CuPdZn4 (space group C2/m) by DFT (PBEsol) -> atomic volume 13.3 Å³ per atom
AlSb (space group P6_3/mmc) by r2SCAN meta-GGA -> atomic volume 23.4 Å³ per atom [experiment: AlSb (F-43m): volume = 28.86 Å³/atom (diffraction)]
FeNi3S4 (space group P-43m), +3% biaxial strain in the (001) plane by DFT (PBEsol) -> net magnetic moment μ 0.08 Bohr magnetons per atom
Li3VO4 (space group I4/mmm) by DFT (PBEsol) -> atomic volume 8.0 Å³ per atom [experiment: Li3VO4 (Pmn21): volume = 10.65 Å³/atom (diffraction)]
CdCl12Cs4In2 (space group R-3m) by MS0 -> conduction-band effective mass 0.38 m₀
CrB-type SiZr, uniaxially strained by +1.5% along [100] by r2SCAN meta-GGA -> electronic DOS in a window of about ±0.2 eV centered on the Fermi energy 0.256 states/eV per atom, mean Fermi velocity ⟨vF⟩ 4.965 10⁵ m/s, strain-induced change in total energy 2.147 meV atom⁻¹, uniaxial tensile stress (negative in compression) 2.625 GPa
Mn5Fe2Ni3 (space group P4/mmm) by PET-OMat-S (machine-learned potential) -> formation enthalpy 0.02 eV/atom
AlAs6In5 (space group Pm) by DFT (PBEsol) -> atomic volume 27.3 Å³ per atom